Task: estimate the r2SCAN meta-GGA result for tetragonal YScAl<sub>2</sub> (P4/mmm).
Answer: cell volume per atom 21.4 Å³ per atom

Q: What does r2SCAN meta-GGA give for rhombohedral MgPt<sub>4</sub>CuAl<sub>2</sub> (R-3m)?
A: The cell volume per atom is 14.3 Å³ per atom.

Q: What does r2SCAN meta-GGA give for orthorhombic Sc<sub>6</sub>Mg<sub>5</sub>Tl (Cmmm)?
A: The cell volume per atom is 23.0 Å³ per atom.

Task: estimate the r²SCAN+rVV10 result for orthorhombic BaSr<sub>2</sub>ThSe<sub>7</sub> (Imm2).
Answer: cell volume per atom 29.9 Å³ per atom

Task: estimate the r²SCAN+U result for monoclinic CaGe<sub>2</sub>VO<sub>7</sub> (C2).
Answer: cell volume per atom 12.1 Å³ per atom

Task: estimate the r2SCAN meta-GGA result for Ba3(BO3)2 (C2/m).
Answer: cell volume per atom 15.7 Å³ per atom

Task: estimate the r²SCAN+rVV10 result for Li2PbGeTe4 (Cm).
Answer: cell volume per atom 30.1 Å³ per atom

Task: estimate the r²SCAN+rVV10 result for orthorhombic RbSeH·H<sub>2</sub>O (Cmc2<sub>1</sub>).
Answer: cell volume per atom 17.3 Å³ per atom

Task: estimate the r²SCAN+rVV10 result for triclinic C<sub>32</sub>H<sub>36</sub>AsClNO<sub>4</sub>Rh (P1).
Answer: cell volume per atom 9.4 Å³ per atom

In experiments on C12H8S4 (P-1), the volume is 11.93 Å³/atom (140 K, diffraction).
Q: What does r²SCAN+rVV10 give for triclinic C<sub>12</sub>H<sub>8</sub>S<sub>4</sub> (P-1)?
A: The cell volume per atom is 11.5 Å³ per atom.

Q: What does r2SCAN meta-GGA give for CaPd9Sn2 (P4/mmm)?
A: The cell volume per atom is 16.4 Å³ per atom.

Task: estimate the r2SCAN meta-GGA result for orthorhombic Ta<sub>3</sub>PtN (Cmcm).
Answer: cell volume per atom 14.7 Å³ per atom